DFT results

RbPtGa4Ge2 (space group P4/mmm, tetragonal); r2SCAN+rVV10; V/N: 19.9 Å^3/atom
iron(II) orthosilicate spinel; r2SCAN+U; V/N: 10.0 Å^3/atom; vs expt.: volume = 9.98 Å³/atom (296 K, diffraction)
CaRhO3 (space group R-3, rhombohedral); r2SCAN; V/N: 12.4 Å^3/atom
GaAlGeO5 (space group P-1); r2SCAN+rVV10; V/N: 10.0 Å^3/atom
Sr2ThIr8PbGe2Si6 (space group P4/mmm, tetragonal); r2SCAN; V/N: 17.9 Å^3/atom
Na3V4B10F2 (space group R-3m, rhombohedral); r2SCAN; V/N: 9.0 Å^3/atom
CsAgHfSe2S (space group Pnma, orthorhombic); r2SCAN+rVV10; V/N: 27.0 Å^3/atom
KNb2O5 (space group Pnma, orthorhombic); r2SCAN; V/N: 14.9 Å^3/atom
InCl (indium monochloride) (space group Ibam, orthorhombic); r2SCAN+rVV10; V/N: 28.0 Å^3/atom; vs expt.: InCl (P213): volume = 29.56 Å³/atom (diffraction)
Sr5Sc12TeSe24 (space group P-1); HSEsol; V/N: 26.5 Å^3/atom
Pt7Ag5B2 (space group P31m, trigonal); r2SCAN; V/N: 14.9 Å^3/atom
Gd2V2O2Se3 (space group C2/m); r2SCAN; V/N: 18.3 Å^3/atom